Formula & Symmetry & Case & Functional & Remark & Result & expt. \\
\hline
BaTe & - & (110) film, ~10 Å thick, outermost Ba replaced by Sr & PBEsol & - & E_vac − E_CBM 2.80 eV & - \\
As5Ga3In2(100) surface & I-4m2, #119 & 8.2 Å thin film & PBE & - & E_vac − E_CBM 3.76 eV & - \\
HfO4Ti & P2/c, #13 & - & MACE-MPA-0+D3(BJ) (machine-learned potential) & - & volume per atom 12.8 Å3/atom & - \\
CCa2Si3 & R32, #155 & Cl(C) center, substituted fraction x = 1/4 & PBEsol & doubtful: it includes the strain energy of another functional's geometry & substitution energy E_sub -1.64 eV & - \\
As & - & sheet & PBEsol & doubtful: the cell's symmetry or starting geometry may have kept it from a lower structure & ionization potential (IP) 4.10 eV & - \\
Mg4Se3Te(010) surface & Cm, #8 & 8.6 Å thin film & PBEsol & - & calculated band-gap energy 2.60 eV & - \\
InGaAsSb & R3m & Ti substituting for In, 1 in 7 & HSEsol & - & calculated HOMO-LUMO energy gap ΔEHL 0.000 eV & - \\
CsKO(110) surface & F-43m, #216 & 4.7 Å thin film & HSE06@PBE & - & calculated lowest direct bandgap 2.279 eV & - \\
GaSe & - & Vac(Ga)^{×} center in a sheet, +2% in-plane biaxial strain, 36-atom supercell & PW91 & doubtful & total spin moment ms of the cell 0.329 Bohr magnetons; max. atomic spin moment ms 0.009 Bohr magnetons & - \\
BiSbSeTe2 & P2/m & sheet, 1 layer & r²SCAN+D3(BJ) & - & E_vac − E_CBM 4.36 eV & - \\
CGe3Si6 & Cm, #8 & H(i)^{×} center, 30 atoms per supercell & PBE & doubtful & total spin moment ms of the cell 0.000 Bohr magnetons; max. atomic spin moment ms 0.000 Bohr magnetons & - \\
LaLuO3 & - & (11-20) film, ≈8-Å-thick layer with the outermost La substituted by Al, indices in the ordered crystal's lattice basis & SCAN & - & calculated lowest direct bandgap 4.182 eV & - \\
GeSb2SeTe3 & - & P(Te) center (next to 3 Ge and 3 Sb) in a sheet, substituted fraction x = 1/12 & PBE & - & calculated largest gap near EF 0.402 eV; calculated HOMO-LUMO energy gap ΔEHL 0.000 eV & - \\
CoMg2O4Zn & Pmm2, #25 & - & PBEsol & - & max. atomic spin moment ms 2.377 Bohr magnetons & - \\
AlHO2 & - & sheet & HSE06 & - & E_vac − E_CBM 1.19 eV & - \\
L21 AlFe2V & - & - & PBEsol & - & a-axis lattice constant 5.640 angstrom; ρ_calc 7.021 g cm⁻³; average nearest-neighbour interatomic distance 2.442 angstrom; minimum nearest-neighbour distance 2.442 angstrom & a = 5.761 Å \\